First-principles data

| Crystal | Symmetry | System | Theory | Remark | Result | measured |
|---|---|---|---|---|---|---|
| Be2La2O5 | C2/c | S substituting for O (site 3 of 4), 1 in 20 | hybrid DFT (HSE06) | - | theoretical max. energy gap near E<sub>F</sub> 5.016 eV; theoretical highest occupied to lowest unoccupied eigenvalue gap 5.016 eV | - |
| In<sub>3</sub>Ga<sub>5</sub>Se<sub>8</sub> | P3m1 | Sn at the Ga position (Sn<sub>Ga</sub>) (site 4 of 5), on 1 of 15 sublattice sites | HSE06+D3(BJ) | doubtful | theoretical max. energy gap near E<sub>F</sub> 0.773 eV; net spin magnetization integrated over the cell 1 μB | - |
| Ba2AuInO4 | P4/mmm | neutral In-on-Au antisite, 32-atom cell | HSE03 | - | theoretical max. energy gap near E<sub>F</sub> 0.685 eV; theoretical highest occupied to lowest unoccupied eigenvalue gap 0.586 eV | - |
| silver selenite | P2<sub>1</sub>/c | - | DD-r2SCANH | - | theoretical max. energy gap near E<sub>F</sub> 4.327 eV; theoretical highest occupied to lowest unoccupied eigenvalue gap 4.327 eV | band gap = 3.72 eV (powder, diffuse reflectance) |
| barium manganese tungstate | I4/mmm | - | hybrid DFT (HSE06) | not the ground state; doubtful | theoretical max. energy gap near E<sub>F</sub> 1.904 eV | - |
| ilmenite-type zinc metatitanate | R-3 | Cd at the Zn position (Cd<sub>Zn</sub>), Cd doping level: 25% | DFT (r2SCAN) | - | theoretical max. energy gap near E<sub>F</sub> 3.501 eV; theoretical highest occupied to lowest unoccupied eigenvalue gap 3.501 eV | undoped ZnTiO3 (R-3): band gap = 3.06 eV |
| MgPb<sub>3</sub>SnS<sub>5</sub> | Cm | - | DFT (LDA) | - | theoretical max. energy gap near E<sub>F</sub> 0.315 eV; theoretical highest occupied to lowest unoccupied eigenvalue gap 0.315 eV | - |
| Ca<sub>2</sub>LaNbO<sub>6</sub> | Pc | Se at the O position (Se<sub>O</sub>) (site 6 of 6), on 1 of 24 sublattice sites | DFT (r2SCAN) | - | theoretical max. energy gap near E<sub>F</sub> 3.303 eV; theoretical highest occupied to lowest unoccupied eigenvalue gap 3.303 eV | - |
| pyrochlore gadolinium stannate | - | Hf at the Gd position (Hf<sub>Gd</sub>), on 1 of 8 sublattice sites | DFT (r2SCAN) | - | theoretical max. energy gap near E<sub>F</sub> 3.310 eV; theoretical highest occupied to lowest unoccupied eigenvalue gap 0.000 eV | undoped Gd2Sn2O7 (Fd-3m): band gap = 4.9 eV (experimental value quoted from Pei et al.) |
| YInAl<sub>6</sub>N<sub>8</sub> | Pm | neutral Al monovacancy (V<sub>Al</sub>) (site 2 of 6), periodic cell with 32 atoms | hybrid DFT (HSE06) | doubtful | theoretical max. energy gap near E<sub>F</sub> 1.540 eV | - |
| zirconium trisulfide | P2<sub>1</sub>/m | Lu at the Zr position (Lu<sub>Zr</sub>), on 1 of 8 sublattice sites | HSE06+D3(BJ) | - | theoretical max. energy gap near E<sub>F</sub> 1.541 eV; theoretical highest occupied to lowest unoccupied eigenvalue gap 0.194 eV; net spin magnetization integrated over the cell 0.999 μB; highest spin moment of any atom 0.121 μB | undoped ZrS3 (P21/m): band gap = 2.0 eV (roughly, at an unstated temperature) |
| SiSSe | C2/m | - | optB86b-vdW | - | theoretical max. energy gap near E<sub>F</sub> 2.292 eV; theoretical highest occupied to lowest unoccupied eigenvalue gap 2.292 eV | - |
| RbK2Cu3As2 | R-3m, No. 166 | - | hybrid DFT (HSE06) | - | theoretical max. energy gap near E<sub>F</sub> 2.042 eV; theoretical highest occupied to lowest unoccupied eigenvalue gap 2.042 eV | - |
| AsOF | P21 | Se substituting for O, 25% Se | HSE06+D3(BJ) | - | theoretical max. energy gap near E<sub>F</sub> 3.876 eV; theoretical highest occupied to lowest unoccupied eigenvalue gap 3.876 eV | - |
| LiInP2O7 | P21 | - | hybrid DFT (HSE06) | - | theoretical max. energy gap near E<sub>F</sub> 6.181 eV; theoretical highest occupied to lowest unoccupied eigenvalue gap 6.181 eV | - |
| zircon-type lutetium orthovanadate | I4<sub>1</sub>/amd | In at the Lu position (In<sub>Lu</sub>), on 1 of 6 sublattice sites | optB86b-vdW+U | - | theoretical max. energy gap near E<sub>F</sub> 3.255 eV; theoretical highest occupied to lowest unoccupied eigenvalue gap 3.255 eV | undoped LuVO4 (I41/amd): band gap = 3.76 eV (optical absorption) |
| MgHgZn<sub>2</sub>Te<sub>4</sub> | P3m1 | - | revTPSS | - | theoretical max. energy gap near E<sub>F</sub> 0.649 eV; theoretical highest occupied to lowest unoccupied eigenvalue gap 0.649 eV | - |
| Sb<sub>4</sub>Se<sub>3</sub> | R-3m | neutral Se monovacancy (V<sub>Se</sub>) (3-fold site), periodic cell with 28 atoms | PBE0 | doubtful | theoretical max. energy gap near E<sub>F</sub> 0.713 eV; theoretical highest occupied to lowest unoccupied eigenvalue gap 0.713 eV | - |
| CaAgTaS<sub>4</sub> | Cmcm | Sb at the Ca position (Sb<sub>Ca</sub>), on 1 of 4 sublattice sites | vdW-DF-cx | - | theoretical max. energy gap near E<sub>F</sub> 1.252 eV; theoretical highest occupied to lowest unoccupied eigenvalue gap 0.000 eV | - |
| In<sub>2</sub>TeSe | P-3m1 | neutral interstitial Xe atom (Xe<sub>i</sub>), periodic cell with 32 atoms | HSE06+D3(BJ) | - | theoretical max. energy gap near E<sub>F</sub> 0.537 eV; theoretical highest occupied to lowest unoccupied eigenvalue gap 0.537 eV | - |
| MgCd2Zn5O8 | Pm | neutral Cd vacancy (site 1 of 2), 32-atom cell | hybrid DFT (HSE06) | - | theoretical max. energy gap near E<sub>F</sub> 0.968 eV; theoretical highest occupied to lowest unoccupied eigenvalue gap 0.712 eV; net spin magnetization integrated over the cell 2 μB; highest spin moment of any atom 0.616 μB | - |
| scheelite-type calcium molybdate | - | - | DFT (LDA) | - | theoretical max. energy gap near E<sub>F</sub> 3.346 eV; theoretical highest occupied to lowest unoccupied eigenvalue gap 3.346 eV | band gap = 3.79 eV (tetragonal scheelite, powder, UV-vis diffuse reflectance) |
| Mg3Zn4Se7 | R3m | - | optB88-vdW | - | theoretical max. energy gap near E<sub>F</sub> 1.469 eV; theoretical highest occupied to lowest unoccupied eigenvalue gap 1.469 eV | - |
| iridium diphosphide | P2<sub>1</sub>/c | Sb at the P position (Sb<sub>P</sub>) (site 2 of 2), Sb doping level: 6.25% | hybrid DFT (HSE06) | - | theoretical max. energy gap near E<sub>F</sub> 1.096 eV; theoretical highest occupied to lowest unoccupied eigenvalue gap 1.096 eV | undoped IrP2 (P21/c): optical gap = 1.1 eV (300 K, direct) |
| Mg<sub>2</sub>FeTaO<sub>6</sub> | R3 | - | HISS | not the ground state | theoretical max. energy gap near E<sub>F</sub> 4.756 eV; theoretical highest occupied to lowest unoccupied eigenvalue gap 4.756 eV; highest spin moment of any atom 4.189 μB | - |
| MgCu2SnSe4 | I-4 | - | r2SCAN+D3(BJ)-ATM | doubtful | theoretical max. energy gap near E<sub>F</sub> 0.300 eV | - |
| magnesium heptaboride | Imma | Sc at the Mg position (Sc<sub>Mg</sub>) (12-fold site), on 1 of 4 sublattice sites | DFT (LDA) | - | theoretical max. energy gap near E<sub>F</sub> 1.016 eV; theoretical highest occupied to lowest unoccupied eigenvalue gap 0.000 eV | undoped MgB7 (Imma): band gap = 1.9 eV (single crystal, UV-vis spectroscopy) |
| W<sub>2</sub>Mo<sub>3</sub>S<sub>4</sub>Se<sub>6</sub> | Cm | neutral S-on-Se antisite (S<sub>Se</sub>) (site 6 of 6), periodic cell with 30 atoms | HSE06+D3(BJ) | - | theoretical max. energy gap near E<sub>F</sub> 1.423 eV; theoretical highest occupied to lowest unoccupied eigenvalue gap 1.423 eV | - |
| CoSb<sub>2</sub>O<sub>3</sub>Br<sub>2</sub> | - | two-dimensional crystal | hybrid DFT (HSE06) | - | theoretical max. energy gap near E<sub>F</sub> 3.571 eV; theoretical highest occupied to lowest unoccupied eigenvalue gap 3.571 eV; highest spin moment of any atom 2.627 μB | - |
| strontium digermanide | Pnma | - | hybrid DFT (HSE06) | - | theoretical max. energy gap near E<sub>F</sub> 0.648 eV; theoretical highest occupied to lowest unoccupied eigenvalue gap 0.648 eV | - |
| HgZnC<sub>4</sub>N<sub>4</sub>S<sub>4</sub> | P1 | Te at the S position (Te<sub>S</sub>), on 1 of 8 sublattice sites | hybrid DFT (HSE06) | - | theoretical max. energy gap near E<sub>F</sub> 3.221 eV; theoretical highest occupied to lowest unoccupied eigenvalue gap 3.221 eV | - |
| SnGe<sub>2</sub>Si<sub>13</sub> | P-42m | neutral interstitial O atom (O<sub>i</sub>), periodic cell with 32 atoms | GW (G₀W₀@PBEsol) | - | theoretical max. energy gap near E<sub>F</sub> 0.826 eV; theoretical highest occupied to lowest unoccupied eigenvalue gap 0.826 eV | - |